Computed values

Within GGA-PBEsol, In2Ga3Sc3N8 (Pm) is found to have a computed bandgap energy of 1.32 eV.
Within HSE03, ordered Al$_{0.125}$In$_{0.125}$Ga$_{0.75}$N (P1, No. 1) is found to have a computed bandgap energy of 2.71 eV.
The (11$\bar{2}$0) surface of CGe$_{6}$Si (P3m1, No. 156) (7.7 Å thick) was studied in GGA-PBE (remark: doubtful: the gap is so narrow that the bands may be crossed or inverted), where its computed bandgap energy equals 0.02 eV.
BiNaTe$_{2}$ (R$\bar{3}$m, No. 166) was studied in HSE06@PBE, where its computed bandgap energy equals 1.56 eV.
Within GGA-PBE, CoNi$_{2}$Pd (C2/m, No. 12) is found to have a computed bandgap energy of 0.00 eV.
Within GGA-PBEsol, the (010) surface of CHfN$_{2}$Zr$_{2}$ (Imm2, No. 44) (6.9 Å thick) is found to have a computed bandgap energy of 0.00 eV.
Within revPBE, the (101) surface of CuAl2-type AgIn$_{2}$ (6.5 Å thick) is found to have a computed bandgap energy of 0.00 eV. In the lab, bulk AgIn2 (C16, I4/mcm) shows a band gap of 0 eV (a metal, no gap).
Within GGA-PBEsol, the (010) surface of M'-type O$_{4}$TaY (16.6 Å thick) is found to have a computed bandgap energy of 4.01 eV. In experiments on O4TaY (P2/c), the optical gap is 5.1 eV (at an unstated temperature, from absorption and luminescence, on a powder).
The (11-20) surface of CoCu (P-6m2) (7.4 Å film) was studied in WC, where its computed bandgap energy equals 0.00 eV.
Within GGA-PBE, the (101) surface of As$_{2}$CaCo$_{2}$ (I4/mmm, No. 139) (11.2 Å thick) is found to have a computed bandgap energy of 0.00 eV.
The (110) surface of AgCu (P4/nmm, No. 129) (5.9 Å thick) was studied in LDA, where its computed bandgap energy equals 0.00 eV.
Within GGA-PBEsol, the (11-20) surface of LiCaGaAs2 (P3m1) (6.2 Å film) is found to have a computed bandgap energy of 0.73 eV.
Within GGA-PBEsol, the (110) surface of zinc-blende CdO (9.0 Å thick) is found to have a computed bandgap energy of 0.48 eV. When bulk CdO (phase not stated) is measured, the optical gap is 2.1 eV (table mostly from optical gaps).
Within PBE+D3(BJ), an atomically thin sheet of Pt$_{3}$SSe$_{5}$ (R3, No. 146) (layer count 3) is found to have a computed bandgap energy of 0.00 eV.
CrGe$_{2}$SSe$_{2}$ (Immm, No. 71) was studied in LDA, where its computed bandgap energy equals 0.00 eV.
Within HSE06@PBE, ordered Ge$_{0.5}$Si$_{0.5}$O$_{2}$ (P2$_{1}$/c, No. 14) is found to have a computed bandgap energy of 4.55 eV.
Within HSEsol, ordered LiTa$_{0.5}$Nb$_{0.5}$O$_{3}$ (R3, No. 146) is found to have a computed bandgap energy of 4.93 eV.
Within LAK, the (010) surface of In2AlPAs2 (Cm) (8.3 Å film) is found to have a computed bandgap energy of 1.70 eV.
sphalerite TeZn was studied in HSE06@PBE, where its computed bandgap energy equals 1.93 eV. In the lab, it shows a band gap of 2.2 eV (approximate).
The (11$\bar{2}$0) surface of AlB2-type LuSi$_{2}$ (10.2 Å thick) was studied in GGA-PBEsol, where its computed bandgap energy equals 0.00 eV.
The (110) surface of BeSe$_{2}$Zn (I$\bar{4}$2d, No. 122) (9.7 Å thick) was studied in PBEsol+D3(BJ), where its computed bandgap energy equals 2.56 eV.
SnGe2SiO8 (P-1) was studied in HSE06@PBE, where its computed bandgap energy equals 3.69 eV.
The (001) surface of PtSSi (P2$_{1}$3, No. 198) (5.8 Å thick) was studied in HSE06@PBE, where its computed bandgap energy equals 1.49 eV.
Within GGA-PBEsol, the (110) surface of InN$_{3}$ScY (I4mm, No. 107) (4.7 Å thick) is found to have a computed bandgap energy of 0.61 eV.
Within GGA-PBE, Fe$_{2}$MnNi (P4/mmm, No. 123) (remark: doubtful) is found to have a computed bandgap energy of 0.00 eV.
Within GGA-PBEsol, the (100) surface of Si$_{2}$TiW (Imm2, No. 44) (7.7 Å thick) is found to have a computed bandgap energy of 0.00 eV.
Within GGA-PBEsol, ordered Sc$_{0.25}$In$_{0.75}$N (Pm$\bar{3}$m, No. 221) is found to have a computed bandgap energy of 0.20 eV.
Within LDA, ordered Hf$_{0.5}$Zr$_{0.5}$O$_{2}$ (I4$_{1}$/a, No. 88) is found to have a computed bandgap energy of 4.12 eV.
Ge$_{2}$LaO$_{8}$Ta (I$\bar{4}$m2, No. 119) was studied in HSE, where its computed bandgap energy equals 4.65 eV.
Within GGA-PBEsol, ordered In$_{0.5}$Al$_{0.5}$N (P3m1, No. 156) is found to have a computed bandgap energy of 0.93 eV. When In0.5Al0.5N (alloy, wurtzite, P63mc) is measured, the optical gap is 2.56 eV (film, sputtered on sapphire, degenerate n-type 10^20-10^21 cm-3, Burstein-Moss shifted).
The (010) surface of ordered Si$_{0.5}$Ge$_{0.5}$ (C2/c, No. 15) (H-capped slab of thickness 11.8 Å) was studied in AM05, where its computed bandgap energy equals 0.99 eV. When Si0.5Ge0.5 (alloy, amorphous) is measured, the optical gap is 1.45 eV (film, hydrogenated a-Si,Ge:H, about 50 at.% Ge, glow discharge, Tauc plot).
Within HSE, the (010) surface of NbO$_{5}$Ta (Cm, No. 8) (9.6 Å thick) is found to have a computed bandgap energy of 3.53 eV.